Cohesive energy, by material and method

rutile ZnF2 (P42/mnm): experiment: 3.63 eV per atom (heats of formation); 244.8 kcal/mol, or 3.539 eV per atom (experimental atomization energy per formula unit) | calculated: r²SCAN 3.67 eV/atom; GGA-PBE 3.44 eV/atom; RPA, on the r2SCAN structure 3.42 eV/atom
trigonal Se (P3121): experiment: 227.2 kJ/mol, or 2.355 eV per atom (sublimation enthalpy to atoms) | calculated: r²SCAN 2.53 eV/atom; AFQMC 2.596 eV/atom; GGA-PBE 2.62 eV/atom
CsCl-type TlI: experiment: 98.9 kcal/mol, or 2.14 eV per atom (CsCl type) | calculated: AFQMC on cohesion (with the RPA's size correction) 2.63 eV/atom; r²SCAN 2.41 eV/atom; GGA-PBE 2.29 eV/atom
orthorhombic HgO: experiment: 401.32 kJ/mol, or 2.0797 eV per atom (enthalpy of atomisation at 298.15 K) | calculated: r2SCAN+rVV10 2.24 eV/atom; r²SCAN 2.05 eV/atom; AFQMC on cohesion (with the RPA's size correction) 2.07 eV/atom
orthorhombic CoTe2 (Pnnm): experiment: 3.1 eV per atom (marcasite, atomization enthalpy at 298 K, emf cell) | calculated: r2SCAN+rVV10 3.53 eV/atom; r²SCAN 3.26 eV/atom; GGA-PBE 3.45 eV/atom
baddeleyite-type HfO2: experiment: 7.6959 eV per atom (monoclinic, 0 K); 7.81 eV per atom (monoclinic, atomization enthalpy at 298 K, thermochemical cycle) | calculated: the RPA on formation and cohesion (on r2SCAN's orbitals) 7.53 eV/atom; GGA-PBE 7.68 eV/atom; r²SCAN 7.82 eV/atom
K2Cr2O7 (P-1): experiment: 4777.4 kJ/mol, or 4.5013 eV per atom (enthalpy of atomisation at 298.15 K) | calculated: r²SCAN 4.63 eV/atom
Pb (Fm-3m): experiment: 2.03 eV per atom (298 K); 2.04 eV per atom (0 K) | calculated: GGA-PBE 2.95 eV/atom; r²SCAN 2.82 eV/atom; r2SCAN+rVV10 3.1 eV/atom
zinc-blende BP (F-43m): experiment: 5.04 eV per atom (heats of formation); 984 kJ/mol, or 5.1 eV per atom (heats of formation); 5.14 eV per atom (with the zero-point energy taken out); 229 kcal/mol, or 4.97 eV per atom (four-coordinate structure) | calculated: AFQMC, on the r2SCAN structure 5.26 eV/atom; the RPA on formation and cohesion (on r2SCAN's orbitals) 4.98 eV/atom; GGA-PBE 5.29 eV/atom
SnF4 (I4/mmm): experiment: 3.69 eV per atom (heats of formation) | calculated: the RPA on formation and cohesion (on r2SCAN's orbitals) 3.77 eV/atom; r²SCAN 3.98 eV/atom; GGA-PBE 3.92 eV/atom
zinc-blende GaSb (F-43m): experiment: 580 kJ/mol, or 3.01 eV per atom (zinc blende); 3 eV per atom (zincblende) | calculated: the RPA on formation and cohesion (on PBEsol's orbitals) 2.9 eV/atom; r2SCAN+rVV10 3.12 eV/atom; GGA-PBE 2.82 eV/atom
rock-salt YAs: experiment: 1043 kJ/mol, or 5.405 eV per atom (heats of formation) | calculated: GGA-PBE 5.15 eV/atom; r²SCAN 5.31 eV/atom; the RPA on formation and cohesion (on r2SCAN's orbitals) 5.27 eV/atom
corundum-type Ti2O3 (R-3c): experiment: 6.641 eV per atom (heats of formation); 6.666 eV per atom | calculated: r2SCAN+rVV10 6.9 eV/atom; GGA-PBE 6.87 eV/atom; r²SCAN 6.74 eV/atom
B-type Eu2O3: experiment: 5.69 eV per atom (monoclinic, atomization enthalpy at 298 K, thermochemical cycle) | calculated: r²SCAN 5.69 eV/atom
Pu2C3 (I-43d): experiment: 6.15 eV per atom (cubic, atomization energy from thermochemical data at 298 K) | calculated: r²SCAN 6.15 eV/atom
MnF3 (C2/c): experiment: 4.12 eV per atom (heats of formation) | calculated: r2SCAN+rVV10 4.4 eV/atom